InAl₃O₆ in No. 8, (010) biaxial strain, ε = +2.4% by DFT (r2SCAN) -> average volume per atom 10.9 A^3/atom
W₃MoSe₈ in No. 194 by PET-OMat-S (machine-learned potential) (remark: doubtful: it includes the strain energy of another functional's geometry) -> relative energy vs. Pmm2 ordering 0.140 meV/atom
TaNb3V2N6 in P3m1, +1.5% biaxial strain in the (0001) plane by DFT (PBE) -> density of electronic states g(E) within roughly 0.4 eV on either side of the Fermi level 0.201 states/eV per atom, strain energy E_s 9.836 meV/atom, ⟨σ_∥⟩ (tension positive) 10.20 GPa
InGaPAs in R3m by DFT (PBE) (remark: without LO-TO splitting) -> highest-frequency Γ mode without LO–TO splitting 330 1/cm
Sn₂PbSeTe₂ in No. 11 by DFT (PBE) -> formation energy -0.37 eV per atom
Si₂GeO₆ in No. 5, (001) biaxial strain, ε = +0.8% by DFT (r2SCAN) -> cell parameter a 8.719 Å, unit-cell parameter b 4.942 Å, c 5.480 Å, density 3.162 g/cm³, ⟨d_NN⟩ 1.631 Å, shortest center-to-vertex distance in the Ge coordination polyhedron 1.736 Å
GaAl₂SbAs₂ in No. 119 by DFT-LDA (remark: doubtful) -> average electron effective mass 0.08 mₑ
Sc2Fe2In in P4/mbm by DFT (PBE) -> formation energy -0.18 eV per atom
cubic potassium cadmium fluoride in No. 221 by DFT (r2SCAN) -> average volume per atom 16.8 A^3/atom; vs experimental value: KCdF3 (Pnma): volume 16.13 Å³/atom (diffraction)
Zn₂SSe in No. 216 by AM05 -> formation energy -0.70 eV per atom
HfTi₃ in No. 187 by DFT-LDA -> average volume per atom 17.3 A^3/atom
Mg3ZnO4 in Pm-3m by DFT (r2SCAN) (remark: doubtful: it includes the strain energy of another functional's geometry) -> energy per atom referenced to the C2/m structure 0.35 meV/atom
CdZnO₂ in No. 156 by DFT (PBE) -> incompressibility 111 GPa
Al3P2Sb in Imm2, on the lattice of Ga3P2Sb by MACE-MPA-0 (machine-learned potential) -> G_VRH 37.53 GPa, Young's modulus (Voigt–Reuss–Hill average) 96.85 GPa, ν_H 0.290, polycrystalline longitudinal elastic wave velocity v_l 6.381 km s⁻¹, shear sound speed (polycrystalline) 3.468 km s⁻¹, Debye temperature Θ_D from the average sound velocity 402.3 K
Ge₂NF in No. 39, at 4.5 GPa by rev-vdW-DF2 -> average volume per atom 13.8 A^3/atom
LaTaSe₄ in No. 36, at 0.5 GPa by DFT (r2SCAN) -> maximum first-shell Ta–neighbour separation r_max 2.805 Å, relative change in volume ΔV/V_0 -1.151 %